Computed values

Q: What does r2SCAN+D3(BJ) give for AuBi3 (P4/mmm, #123) (at 1 GPa)?
A: The D(E) averaged from about 0.2 eV below to about 0.2 eV above E_F is 0.434 states/eV per atom and the average Fermi velocity is 11.55 10⁵ m/s.

Task: estimate the DFT (PBE) result for Au3Ag2 (P-3m1, #164) (on the lattice of Au3In2).
Answer: D(E) averaged from about 0.2 eV below to about 0.2 eV above E_F 0.288 states/eV per atom

Task: estimate the DFT (PBE) result for NiPt (R-3m, #166) (+1.5% shear strain between [0001] and [11-20]).
Answer: D(E) averaged from about 0.2 eV below to about 0.2 eV above E_F 1.464 states/eV per atom, average Fermi velocity 3.271 10⁵ m/s, spin polarization near the Fermi level -66.62 %, maximum site-projected spin moment 0.822 Bohr magnetons, E_strained − E_unstrained 0.774 meV atom⁻¹ and shear stress 1.260 GPa
As measured, unstrained Ni0.5Pt0.5 (alloy, Fm-3m) has an ordered moment of 0.28 μB (for Ni, magnetic diffuse neutron scattering).

Task: estimate the DFT (PBE) result for Au3Pd2Cu2Al2 (P3m1) (+0.75% uniaxial strain along [0001]).
Answer: D(E) averaged from about 0.2 eV below to about 0.2 eV above E_F 0.343 states/eV per atom

Q: What does DFT (PBE) give for rock-salt titanium(III) nitride (+0.8% biaxial strain in the (111) plane)?
A: The D(E) averaged from about 0.2 eV below to about 0.2 eV above E_F is 0.414 states/eV per atom, the average Fermi velocity is 7.122 10⁵ m/s, the E_strained − E_unstrained is 2.153 meV atom⁻¹ and the average in-plane stress (tensile positive) is 4.286 GPa.

Q: What does DFT (PBE) give for ordered Ta0.5Nb0.5 (P4/nmm, #129) (-3% biaxial strain in the (001) plane)?
A: The D(E) averaged from about 0.2 eV below to about 0.2 eV above E_F is 1.401 states/eV per atom, the E_strained − E_unstrained is 24.84 meV atom⁻¹ and the average in-plane stress (tensile positive) is -7.707 GPa.

Task: estimate the DFT (PBE) result for CdHg2Se2Te (Imm2) (on the lattice of CdPb2Se2Te).
Answer: D(E) averaged from about 0.2 eV below to about 0.2 eV above E_F 0.467 states/eV per atom

Task: estimate the DFT-LDA result for Li2InSb (P4/mmm, #123) (+2.4% biaxial strain in the (001) plane).
Answer: D(E) averaged from about 0.2 eV below to about 0.2 eV above E_F 0.310 states/eV per atom

Task: estimate the r2SCAN meta-GGA result for Pt4GeV (P-6m2, #187) (+1.2% biaxial strain in the (0001) plane) (remark: doubtful: the average over energy may be far from the value at the Fermi level itself, and can even change the other way).
Answer: D(E) averaged from about 0.2 eV below to about 0.2 eV above E_F 0.800 states/eV per atom

Task: estimate the DFT-LDA result for PtPdSi2 (Pmn21) (-3% biaxial strain in the (001) plane).
Answer: D(E) averaged from about 0.2 eV below to about 0.2 eV above E_F 0.258 states/eV per atom, E_strained − E_unstrained 23.47 meV atom⁻¹ and average in-plane stress (tensile positive) -8.804 GPa

Task: estimate the DFT-LDA result for ordered Sn2.5Ge0.5C2 (P3m1, #156).
Answer: D(E) averaged from about 0.2 eV below to about 0.2 eV above E_F 0.330 states/eV per atom

Task: estimate the MS2 result for β-elemental tin.
Answer: D(E) averaged from about 0.2 eV below to about 0.2 eV above E_F 0.449 states/eV per atom and average Fermi velocity 13.22 10⁵ m/s

Task: estimate the DFT (PBE) result for RuFe5Pt2 (Cmmm, #65) (+2.25% shear strain between [100] and [010]).
Answer: D(E) averaged from about 0.2 eV below to about 0.2 eV above E_F 1.358 states/eV per atom, spin polarization near the Fermi level -4.78 %, maximum site-projected spin moment 2.709 Bohr magnetons, E_strained − E_unstrained 2.324 meV atom⁻¹ and shear stress 2.491 GPa

Task: estimate the PBE+SOC result for ordered TiSi0.5Ge0.5 (Pmmm, #47) (+1% biaxial strain in the (001) plane).
Answer: D(E) averaged from about 0.2 eV below to about 0.2 eV above E_F 0.599 states/eV per atom

Q: What does DFT (PBE) give for CaMgHf2P4 (P4/mmm, #123)?
A: The D(E) averaged from about 0.2 eV below to about 0.2 eV above E_F is 0.235 states/eV per atom, the G_VRH is 60.16 GPa, the Hill-averaged Young's modulus is 149.7 GPa, the C11 is 216.2 GPa, the C12 is 32.05 GPa and the C13 is 36.38 GPa.

Task: estimate the MS2 result for TiCoNi2Al2 (Amm2, #38).
Answer: D(E) averaged from about 0.2 eV below to about 0.2 eV above E_F 0.589 states/eV per atom

Task: estimate the r2SCAN meta-GGA result for Ti2IrPdSi4 (Pm, #6) (+3% biaxial strain in the (001) plane).
Answer: D(E) averaged from about 0.2 eV below to about 0.2 eV above E_F 0.498 states/eV per atom, E_strained − E_unstrained 7.753 meV atom⁻¹ and average in-plane stress (tensile positive) 2.296 GPa

Task: estimate the revPBE result for bcc elemental potassium.
Answer: D(E) averaged from about 0.2 eV below to about 0.2 eV above E_F 0.771 states/eV per atom, average Fermi velocity 8.295 10⁵ m/s, direction-averaged ω_p 4.027 eV and orientationally averaged ρλ figure of merit 23.58 10⁻¹⁶ Ω m²
As measured, it has a plasma energy of 3.9 eV.

Q: What does DFT (PBE) give for Mn6O (P-31m, #162) (+1.5% uniaxial strain along [0001], other dimensions held)?
A: The D(E) averaged from about 0.2 eV below to about 0.2 eV above E_F is 1.192 states/eV per atom.

Q: What does PBE+D3(BJ) give for ZrTe2 (P-3m1) (+2.25% biaxial strain in the (0001) plane, other dimensions held)?
A: The D(E) averaged from about 0.2 eV below to about 0.2 eV above E_F is 0.314 states/eV per atom, the average Fermi velocity is 4.688 10⁵ m/s, the E_strained − E_unstrained is 7.606 meV atom⁻¹ and the average in-plane stress (tensile positive) is 1.838 GPa.

Q: What does PW91 give for PdPtSn8 (C222, #21)?
A: The D(E) averaged from about 0.2 eV below to about 0.2 eV above E_F is 0.382 states/eV per atom.

Q: What does r2SCAN+rVV10 give for cobalt metal (Fm-3m, #225)?
A: The D(E) averaged from about 0.2 eV below to about 0.2 eV above E_F is 0.647 states/eV per atom, the average Fermi velocity is 5.395 10⁵ m/s, the spin polarization near the Fermi level is -61.15 % and the maximum site-projected spin moment is 1.869 Bohr magnetons.
In experiments on Co (cubic close-packed (fcc), nanocrystalline, Fm-3m), the ordered moment is 1.8 μB (film, 21.6 nm, for Co, 300 K, SQUID magnetometry).

Q: What does DFT (PBE) give for CaZrIn3Sn3 (P4mm, #99)?
A: The D(E) averaged from about 0.2 eV below to about 0.2 eV above E_F is 0.500 states/eV per atom.

Q: What does PW91 give for ReMoO6 (P4/mmm, #123) (at 2.5 GPa)?
A: The D(E) averaged from about 0.2 eV below to about 0.2 eV above E_F is 0.159 states/eV per atom.

Task: estimate the WC result for MoTi3Si4 (Pmmm, #47).
Answer: D(E) averaged from about 0.2 eV below to about 0.2 eV above E_F 0.603 states/eV per atom

Q: What does RPBE give for Ta2NbW2C5 (R-3m, #166) (at 7.5 GPa)?
A: The D(E) averaged from about 0.2 eV below to about 0.2 eV above E_F is 0.315 states/eV per atom.

Q: What does r2SCAN+D3(BJ) give for niobium(IV) sulfide (P63/mmc, #194) (on the lattice of NbSe2)?
A: The D(E) averaged from about 0.2 eV below to about 0.2 eV above E_F is 1.033 states/eV per atom, the G_VRH is 18.29 GPa, the Hill-averaged Young's modulus is 43.65 GPa, the C11 is 136.3 GPa, the C12 is 47.61 GPa and the C13 is -3.83 GPa.

Task: estimate the DFT (PBEsol) result for a nanosheet of Fe2PCl.
Answer: D(E) averaged from about 0.2 eV below to about 0.2 eV above E_F 0.740 states/eV per atom, spin polarization near the Fermi level -2.69 % and maximum site-projected spin moment 2.158 Bohr magnetons

Q: What does rSCAN give for LiLaBi2 (P4/nmm, #129) (-1.5% uniaxial strain along [110]) (remark: doubtful)?
A: The D(E) averaged from about 0.2 eV below to about 0.2 eV above E_F is 0.164 states/eV per atom.

Q: What does DFT (PBEsol) give for cubic titanium(IV) carbide (at 3 GPa)?
A: The D(E) averaged from about 0.2 eV below to about 0.2 eV above E_F is 0.149 states/eV per atom.

Task: estimate the DFT (PBEsol) result for CeAgCuGe2 (I-4m2) (remark: doubtful).
Answer: D(E) averaged from about 0.2 eV below to about 0.2 eV above E_F 1.386 states/eV per atom and spin polarization near the Fermi level 76.79 %

Task: estimate the r2SCAN meta-GGA result for V2O2Se (I41md, #109) (at 4.5 GPa).
Answer: D(E) averaged from about 0.2 eV below to about 0.2 eV above E_F 0.611 states/eV per atom, spin polarization near the Fermi level 66.24 % and maximum site-projected spin moment 1.567 Bohr magnetons